Computed values

Within DFT (PBEsol), Sc4SiGeS2 (I-4m2) is found to have an atomic volume of 18.5 Å³ per atom. Within HSE06 hybrid DFT, Ga3BN2P2 (P-4m2) (constrained to the Al3BN2P2 lattice) is found to have a calculated direct band gap of 1.254 eV. Within MACE-MPA-0 (machine-learned potential), the Ti-Pd-Ni-Al compound Ti2PdNi3Al2 (P-4m2) is found to have a lowest zone-center optical phonon frequency (negative if imaginary) of 77.77 cm-1. potassium cadmium gallium selenide (KCd2GaSe4) (I-4) was studied in DD-r2SCANH, where its calculated VBM–CBM gap equals 1.99 eV. MgZr2Au3 (P4/mmm) (on the lattice of MgTi2Au3) was studied in HSE06 hybrid DFT, where its lowest zone-center optical phonon frequency (negative if imaginary) equals 71.40 cm-1. the Cr-Fe-Ir compound Cr2FeIr9 (P-3m1) was studied in MACE-MPA-0 (machine-learned potential), where its VRH shear modulus G equals 221.7 GPa, its E_Hill equals 547.1 GPa, its ω_max(Γ) of the simulation cell equals 221.9 cm-1, its excess enthalpy over a mechanical mixture of Pm-3m FeIr3 and Pm-3m CrIr3 equals -10.03 meV/atom, its Poisson's ratio (Hill) equals 0.234 and its longitudinal sound velocity v_l (polycrystalline) equals 5.850 km s⁻¹. tantalum ruthenium silicide (TaRuSi) (Cmcm) was studied in r2SCAN meta-GGA, where its near-Fermi-level density of states (DOS, window half-width ≈ 0.2 eV) equals 0.561 states/eV per atom, its intraband plasma frequency ω_p (isotropic average) equals 4.557 eV and its ⟨ρλ⟩ (orientational average) equals 11.41 10⁻¹⁶ Ω m². When unstrained GeO2 (rutile, P42/mnm) is measured, the band gap is 4.68 eV. tetragonal germanium(IV) oxide (under uniaxial strain of +1.6% in the [001] direction, other dimensions fixed) was studied in TASK, where its calculated VBM–CBM gap equals 2.82 eV. Within PBEsol+D3(BJ), Al3B4N7 (R3m) (under 10 GPa pressure) is found to have a calculated direct band gap of 3.922 eV. the Ti-Al-Co compound TiAlCo2 (P4/mmm) was studied in PET-OMat-S (machine-learned potential), where its atomic volume equals 12.4 Å³ per atom. spinel MgV2O4 (uniaxially strained by +0.8% along [001]) was studied in r2SCAN meta-GGA (remark: not the ground state; without LO-TO splitting), where its highest optical phonon frequency at Γ equals 683 cm-1. In experiments on Cu3SbS4 (I-42m), the highest zone-centre phonon is 344 cm⁻¹ (film, Raman). Cu3SbS4 (P-43m) (-2.4% uniaxial strain along [111]) was studied in r2SCAN meta-GGA (remark: without LO-TO splitting), where its highest optical phonon frequency at Γ equals 310 cm-1. Within HSE06 hybrid DFT, the Hf-Mo-Ga compound HfMo5Ga2 (P-4m2) is found to have an enthalpy of formation of -0.15 eV/atom. barium bismuth niobium oxide (Ba2BiNbO6) (C2/m) (under uniaxial strain of +1.6% in the [001] direction, other dimensions fixed) was studied in r2SCAN meta-GGA (remark: without LO-TO splitting), where its highest optical phonon frequency at Γ equals 736 cm-1. Within DFT (PBEsol), potassium manganese telluride (KMnTe2) (I-4m2) is found to have an atomic volume of 31.3 Å³ per atom. thallium palladium mercury chloride (Tl2PdHgCl6) (C2/m) was studied in SevenNet-l3i5 (machine-learned potential), where its atomic volume equals 32.7 Å³ per atom. Mg2C (magnesium methanide) (Fm-3m) ((001) plane strained biaxially by +1.5%) was studied in DFT (PBEsol) (remark: doubtful), where its relative permittivity ε_r (electronic contribution, averaged over directions) equals 9.177 and its n_∞ (orientational average) equals 3.029. Y4InGa3Se2 (Pm) was studied in r2SCAN meta-GGA, where its atomic volume equals 23.3 Å³ per atom. Within HLE16, Cs2SrCl4 (I4/mmm) (remark: doubtful) is found to have a directionally averaged hole effective mass (harmonic mean) of 5.985 m0. Within r2SCAN meta-GGA, half-Heusler CuMgBi (under 3 GPa pressure) is found to have a lowest zone-center optical phonon frequency (negative if imaginary) of 155.4 cm-1. the Y-Au-In compound YAu4In (Cmmm) was studied in r2SCAN meta-GGA, where its bulk resistivity at room temperature equals 23.0 μΩ cm. Y3PSe2 (P-3m1) was studied in PET-OMat-S (machine-learned potential), where its elastic stiffness constant C44 equals 61.44 GPa, its Poisson's ratio (Hill) equals 0.272, its longitudinal sound velocity v_l (polycrystalline) equals 4.923 km s⁻¹, its v_t (polycrystal) equals 2.756 km s⁻¹ and its elastic-constant Debye temperature T_D equals 318.3 K. Within HSE06 hybrid DFT, hafnium iridium germanide (HfIrGe2) (P4/nmm) is found to have a near-Fermi-level density of states (DOS, window half-width ≈ 0.2 eV) of 0.296 states/eV per atom, a VRH shear modulus G of 88.55 GPa, an E_Hill of 221.6 GPa, an elastic stiffness constant C11 of 256.3 GPa, an elastic stiffness constant C12 of 118.5 GPa and an elastic stiffness constant C13 of 89.68 GPa. Within TM, iron cobalt aluminum silicide (Fe4Co2Al3Si3) (Imm2) (remark: doubtful: it includes the strain energy of another functional's geometry) is found to have an excess enthalpy over a mechanical mixture of Fm-3m Co2AlSi and Fm-3m Fe2AlSi of -41.32 meV/atom.